LuKRb₂Cl₆ [#225] by r2SCAN+rVV10 shifted to the HSE06 gap → refractive index in the long-wavelength limit 1.61, ε_inf 2.61, index of refraction at 589 nm 1.63, Abbe number 44, photon energy hν at the 1 per micron onset of direct absorption 6.41 eV, theoretical absorption onset energy minus bandgap 0.18 eV
CuEuKH₄ [#11] by r2SCAN shifted to the HSE06 gap → refractive index in the long-wavelength limit 2.01, ε_inf 4.03, index of refraction at 589 nm 2.28, long-wavelength refractive-index anisotropy 0.150, birefringence at 589 nm 0.339, photon energy hν at the 1 per micron onset of direct absorption 2.24 eV
Bi₂HgK₂Cs₂ [#166] by r2SCAN+rVV10 shifted to the HSE06 gap → refractive index in the long-wavelength limit 2.57, ε_inf 6.59, index of refraction at 589 nm 3.62, long-wavelength refractive-index anisotropy 0.826, birefringence at 589 nm 2.434, photon energy hν at the 1 per micron onset of direct absorption 1.63 eV
VNb₂Ra₃O₉ [#164] by r2SCAN+U shifted to the HSE06 gap → refractive index in the long-wavelength limit 2.44, ε_inf 5.94, index of refraction at 589 nm 3.33, long-wavelength refractive-index anisotropy 0.043, birefringence at 589 nm 0.534, photon energy hν at the 1 per micron onset of direct absorption 2.08 eV
Cs2Cu3SnF12 [R-3m] by r2SCAN shifted to the HSE06 gap → refractive index in the long-wavelength limit 1.47, ε_inf 2.16, index of refraction at 589 nm 1.48, long-wavelength refractive-index anisotropy 0.066, birefringence at 589 nm 0.073, Abbe number 62
Ca₂SiO₄ [#14] by r2SCAN shifted to the HSE06 gap → refractive index in the long-wavelength limit 1.67, ε_inf 2.79, index of refraction at 589 nm 1.69, long-wavelength refractive-index anisotropy 0.016, birefringence at 589 nm 0.016, Abbe number 61 [lab value: refractive index 1.715 (β (larnite), at 589 nm), size of the birefringence 0.023 (larnite, at 589 nm)]
Sn₃S₄ [#12] by r2SCAN+rVV10 shifted to the HSE06 gap → refractive index in the long-wavelength limit 3.54, ε_inf 12.6, index of refraction at 589 nm 3.86, long-wavelength refractive-index anisotropy 0.236, birefringence at 589 nm 1.228, photon energy hν at the 1 per micron onset of direct absorption 0.75 eV
C₁₅H₁₀ClN₃O₅ [#2] by r2SCAN+rVV10 shifted to the HSE06 gap → refractive index in the long-wavelength limit 1.91, ε_inf 3.64, index of refraction at 589 nm 2.08, long-wavelength refractive-index anisotropy 0.634, birefringence at 589 nm 0.793, photon energy hν at the 1 per micron onset of direct absorption 2.12 eV
AgPmFr₂Br₆ [#225] by r2SCAN+rVV10 shifted to the HSE06 gap (remark: 4f levels left out) → refractive index in the long-wavelength limit 1.86, ε_inf 3.45, index of refraction at 589 nm 1.90, Abbe number 28, photon energy hν at the 1 per micron onset of direct absorption 4.85 eV, theoretical absorption onset energy minus bandgap 0.32 eV
V₅Li₄O₁₀ [#1] by r2SCAN+U shifted to the HSE06 gap → refractive index in the long-wavelength limit 2.21, ε_inf 4.86, index of refraction at 589 nm 2.53, long-wavelength refractive-index anisotropy 0.317, birefringence at 589 nm 0.799, photon energy hν at the 1 per micron onset of direct absorption 2.23 eV
TlCeIn2Br6 [R3] by r2SCAN+U shifted to the HSE06 gap → refractive index in the long-wavelength limit 1.87, ε_inf 3.48, index of refraction at 589 nm 1.91, long-wavelength refractive-index anisotropy 0.029, birefringence at 589 nm 0.033, Abbe number 26
BiYSe₃ [#11] by r2SCAN shifted to the HSE06 gap + SOC → refractive index in the long-wavelength limit 3.18, ε_inf 10.1, index of refraction at 589 nm 3.56, long-wavelength refractive-index anisotropy 0.304, birefringence at 589 nm 0.371, photon energy hν at the 1 per micron onset of direct absorption 1.31 eV
BiCdO2At [P21/m] by r2SCAN+rVV10 shifted to the HSE06 gap → refractive index in the long-wavelength limit 2.42, ε_inf 5.84, index of refraction at 589 nm 2.58, long-wavelength refractive-index anisotropy 0.164, birefringence at 589 nm 0.193, photon energy hν at the 1 per micron onset of direct absorption 2.86 eV
Ta₂Ra₃O₈ [#166] by r2SCAN shifted to the HSE06 gap → refractive index in the long-wavelength limit 1.88, ε_inf 3.53, index of refraction at 589 nm 1.91, long-wavelength refractive-index anisotropy 0.009, birefringence at 589 nm 0.009, Abbe number 46
Hg₂SrO₂Cl₂ [#14] by r2SCAN shifted to the HSE06 gap → refractive index in the long-wavelength limit 2.00, ε_inf 4.00, index of refraction at 589 nm 2.06, long-wavelength refractive-index anisotropy 0.040, birefringence at 589 nm 0.049, Abbe number 23
zircon-type ScPO₄ by r2SCAN shifted to the HSE06 gap → refractive index in the long-wavelength limit 1.81, ε_inf 3.26, index of refraction at 589 nm 1.83, long-wavelength refractive-index anisotropy 0.097, birefringence at 589 nm 0.101, Abbe number 56
wolframite-type MgWO4 [P2/c] by r2SCAN shifted to the HSE06 gap → refractive index in the long-wavelength limit 2.10, ε_inf 4.40, index of refraction at 589 nm 2.15, long-wavelength refractive-index anisotropy 0.102, birefringence at 589 nm 0.110, Abbe number 29 [lab value: refractive index 2.2027 (at 633 nm, greatest principal value, prism coupler)]
RuCa₂P₄ [#61] by r2SCAN shifted to the HSE06 gap → refractive index in the long-wavelength limit 3.58, ε_inf 12.8, index of refraction at 589 nm 3.75, long-wavelength refractive-index anisotropy 0.343, birefringence at 589 nm 0.636, photon energy hν at the 1 per micron onset of direct absorption 1.21 eV
MoZnF₆ [#163] by r2SCAN+U shifted to the HSE06 gap → refractive index in the long-wavelength limit 1.63, ε_inf 2.64, index of refraction at 589 nm 1.65, long-wavelength refractive-index anisotropy 0.025, birefringence at 589 nm 0.027, photon energy hν at the 1 per micron onset of direct absorption 4.45 eV
MnO₅Se [#15] by r2SCAN+U shifted to the HSE06 gap → refractive index in the long-wavelength limit 2.31, ε_inf 5.35, index of refraction at 589 nm 2.68, long-wavelength refractive-index anisotropy 0.398, birefringence at 589 nm 0.630, photon energy hν at the 1 per micron onset of direct absorption 1.97 eV
PS₂ [#5] by r2SCAN+rVV10 shifted to the HSE06 gap → refractive index in the long-wavelength limit 2.51, ε_inf 6.29, index of refraction at 589 nm 2.67, long-wavelength refractive-index anisotropy 0.406, birefringence at 589 nm 0.507, Abbe number 11
Bi₂Sr₄O [#107] by r2SCAN shifted to the HSE06 gap + SOC → refractive index in the long-wavelength limit 2.91, ε_inf 8.45, index of refraction at 589 nm 3.33, long-wavelength refractive-index anisotropy 0.124, birefringence at 589 nm 0.241, photon energy hν at the 1 per micron onset of direct absorption 1.14 eV
NiNa₂SeS [#36] by r2SCAN shifted to the HSE06 gap → refractive index in the long-wavelength limit 2.36, ε_inf 5.58, index of refraction at 589 nm 2.58, long-wavelength refractive-index anisotropy 0.515, birefringence at 589 nm 0.682, photon energy hν at the 1 per micron onset of direct absorption 2.68 eV
LiBi2MnO6 [R3] by r2SCAN+U shifted to the HSE06 gap → refractive index in the long-wavelength limit 2.67, ε_inf 7.14, index of refraction at 589 nm 2.84, long-wavelength refractive-index anisotropy 0.174, birefringence at 589 nm 0.503, photon energy hν at the 1 per micron onset of direct absorption 1.38 eV